Calculated properties

Ga2RhMn (P4/mmm) by DFT-r2SCAN → density 8.97 g/cm³, energy above competing phases 66 meV/atom, cohesive energy 4.01 eV/atom, states at Fermi level 0.37 per eV per atom
Fe11Co5 (Pm-3m) by DFT-r2SCAN → shear modulus 105 GPa, Young's modulus 267 GPa
Ta9Ir2Cu (P-3c1), (10-14) surface by DFT-r2SCAN → surface energy 2.89 J/m2
Nb2S3 (P2_1/m) by r2SCAN+DMFT at 600 K with a fixed double counting, paramagnetic → paramagnet's gap by DMFT 0.0 eV, mass enhancement by DMFT 1.13, electronic heat capacity coefficient γ by DMFT, per formula unit 6.7 mJ/(mol K²), largest instantaneous local moment along one axis by DMFT 1.67 μB, paramagnet's largest lasting local moment along one axis by DMFT 0.16 μB
Cr2YSi2 (I4/mmm) by DFT-r2SCAN → bulk modulus 101 GPa
W4Si3 (I4/mcm) by DFT-r2SCAN → volume 14.1 Å³/atom
Ge2TaO6 (P-31m) by DFT-r2SCAN → formation energy -2.09 eV/atom
AuPt2Pd (C2/m) by DFT-r2SCAN → density 18.32 g/cm³, energy above competing phases 23 meV/atom, cohesive energy 4.75 eV/atom, states at Fermi level 1.13 per eV per atom
Mn2V3C4 (P-3m1) by DFT-r2SCAN → density 6.09 g/cm³, energy above competing phases 50 meV/atom, cohesive energy 6.04 eV/atom, states at Fermi level 0.47 per eV per atom
PdRuMoO6 (P1) by DFT-r2SCAN → volume 11.5 Å³/atom
GaMn3Nb3Ge2 (P-62m) by DFT (LDA) (remark: the magnetic order is undecided) → net magnetic moment 0.00 μB/atom
AuNbSbTe4 (Cc) by r2SCAN+rVV10 → formation energy -0.22 eV/atom
Pb3TiO4 (P4/ncc) by r2SCAN+U+rVV10 → density 7.99 g/cm³, energy above competing phases 207 meV/atom, states at Fermi level 0.20 per eV per atom
YGe3N5 (Pna2_1) by DFT-r2SCAN → volume 12.7 Å³/atom
BeMgO2 (P4_12_12) by DFT-r2SCAN → volume 9.3 Å³/atom
MoZr3Th4Sb4 (C2/m) by DFT-r2SCAN → shear modulus 40 GPa, Young's modulus 106 GPa
Ti3N (P4_2/mnm) by DFT-r2SCAN → density 4.71 g/cm³, cohesive energy 5.80 eV/atom, states at Fermi level 0.223 per eV per atom
CaMgTe2 (R-3m), (10-17) surface by r2SCAN+rVV10 → surface energy 0.53 J/m2
NiCoMg (Imma), (121) surface plane by DFT-r2SCAN → surface energy 1.83 J/m2
Ir3Mn5 (Pbam) by DFT-r2SCAN → volume 13.8 Å³/atom
AgNaO2 (P2_1/c) by DFT-r2SCAN → density 5.23 g/cm³, cohesive energy 3.17 eV/atom
Si2O3F2 (P6mm) by DFT-r2SCAN → theoretical band gap 6.47 eV
Ca2SiO4 (I-42d) by DFT-r2SCAN → volume 14.3 Å³/atom; vs observed: Ca2SiO4 (P21/c): volume = 12.37 Å³/atom (diffraction)
SnPb3Te4 (P4/mmm) by r2SCAN+rVV10 → shear modulus 28 GPa, Young's modulus 70 GPa